Computed values

Cd3GeTe4 (No. 215)
functional: r²SCAN
bulk modulus B0: 38 GPa

CaMg7Si8As16 (No. 1)
functional: HSE06
calculated band gap: 2.09 eV

InGa3As4 (I-42m)
functional: HSE06+D3
calculated direct band gap: 1.25 eV
calculated band-gap energy (incl. SOC): 1.13 eV
ρ_calc: 5.56 g/cm^3
energy relative to competing phases: 12 meV/atom
measured: In0.25Ga0.75As (alloy, F-43m): band gap = 1.18 eV (film, strained on GaAs, optical measurement)

MgIrO4 (No. 14)
functional: r²SCAN
formation enthalpy: -1.46 eV per atom

IrCu2Zn (001) (No. 63)
functional: r²SCAN
WF: 5.06 eV

LaAcGaN3 (C2/c)
functional: HSE06
calculated direct band gap: 2.72 eV
calculated band-gap energy (incl. SOC): 2.62 eV

LaBiMnO6 (P-31c), (10-13) surface
functional: r²SCAN
γ_surf: 1.06 J m⁻²

TaW3 (No. 12)
functional: PBEsol
atomic volume: 16.1 Å^3/atom

NiPd3Pt2 (103) (No. 123)
functional: r²SCAN
WF: 5.21 eV

Li2MgGeSe4 (No. 4)
functional: r²SCAN+rVV10
shear modulus: 14 GPa
E-modulus: 38 GPa

Ni4In2RhSbO12 (R3)
functional: r²SCAN
ρ_calc: 6.81 g/cm^3
E_coh: 4.58 eV per atom
DOS at EF: 0.185 per eV per atom

TaPd6Al (No. 123), interstitial C atom
functional: r²SCAN
binding energy of a single interstitial C atom: -2.16 eV
V(host + one C atom) − V(host): 9.6 Å3
ΔM_tot of the cell on adding one C atom: 0.00 μB

WMoSeS3 (No. 62)
functional: r²SCAN
bulk modulus B0: 40 GPa

NaLa10Ni2Ru8Si8O (No. 38)
functional: r²SCAN
calculated band gap: 0.00 eV

Hf6O11S (No. 14)
functional: r²SCAN
shear modulus: 93 GPa
E-modulus: 241 GPa

Nb5Co (131) (No. 65), NSP calculation
functional: r²SCAN
γ_surf: 2.29 J m⁻²

CaY3Ge3 (No. 161)
functional: r²SCAN
shear modulus: 36 GPa
E-modulus: 90 GPa

PbAl2O4 (No. 63)
functional: r²SCAN
atomic volume: 13.7 Å^3/atom
measured: PbAl2O4 (P1): volume = 14.14 Å³/atom (diffraction)

CaCu5-type ThNi5
functional: r²SCAN
atomic volume: 13.7 Å^3/atom
measured: volume = 13.96 Å³/atom (diffraction)

Pu4Ge3 (No. 220)
functional: HSE06
calculated band gap: 0.00 eV

LaNbO4 (No. 60)
functional: r²SCAN+rVV10
net magnetization: 0.00 Bohr magnetons per atom

CsMoTcO7 (Pma2)
functional: r²SCAN+U+rVV10
calculated direct band gap: 3.35 eV

Tl3VO4 (P63)
functional: r²SCAN
atomic volume: 21.5 Å^3/atom

GdTiNbO6 (No. 33)
functional: r²SCAN
calculated direct band gap: 3.87 eV

rhombohedral Bi2Te3 (0001) (No. 166)
functional: r²SCAN+rVV10
ionization potential (IP): 5.66 eV
measured: Bi2Te3 (R-3m): ionisation energy = 5.3 eV (photoemission threshold)

HgZr(BO3)2 (No. 148)
functional: r²SCAN
net magnetization: 0.00 Bohr magnetons per atom

CoMnO2 (No. 166)
functional: r²SCAN+U
bulk modulus B0: 176 GPa

Nb2Ni3Si (No. 11)
functional: r²SCAN
atomic volume: 13.2 Å^3/atom

Bi2Ru2O7 (Fd-3m), neutral O vacancy, O-rich
functional: r²SCAN
energy of formation: 1.59 eV

Ag16Cd7Mn2Sn7Te24S6I2 (No. 8)
functional: r²SCAN+rVV10
bulk modulus B0: 43 GPa

Ca3Ir8Ge4As4 (P4/mmm)
functional: PBEsol
shear modulus: 42 GPa
E-modulus: 109 GPa

Ni2InSn2Sb (No. 166)
functional: PBEsol
formation enthalpy: -0.19 eV per atom